Pb₅Zr₃Ti₂O₁₅ [R3m], (0001) biaxial strain, ε = -2.4% | PBE | computed direct gap Eg,dir: 2.774 eV
LiAuTa₂O₆ [R3] | GW (G₀W₀@PBE) | computed direct gap Eg,dir: 2.907 eV
rocksalt CsCl | GW (G₀W₀@PBE) | computed direct gap Eg,dir: 7.703 eV [experimental value: CsCl (CsCl type, Pm-3m): band gap = 8.3 eV (mostly low-temperature values)]
ZnSO4 [F-43m] | HSE06@PBE | computed direct gap Eg,dir: 6.204 eV
La2GeBr2, sheet | TPSS | computed direct gap Eg,dir: 0.443 eV
cubic SrHfO3 [Pm-3m] | PBEsol | computed direct gap Eg,dir: 3.888 eV [experimental value: SrHfO3 (Pnma): band gap = 6.1 eV (film, spectroscopic ellipsometry)]
4H-SiC, (11-20) biaxial strain, ε = +0.8% | PBEsol | computed direct gap Eg,dir: 3.161 eV [experimental value: unstrained SiC (cubic, F-43m): smallest direct gap = 6.0 eV (300 K)]
In4S5Se [C2] | PBE (remark: doubtful: the gap is so narrow that the bands may be crossed or inverted) | computed direct gap Eg,dir: 0.143 eV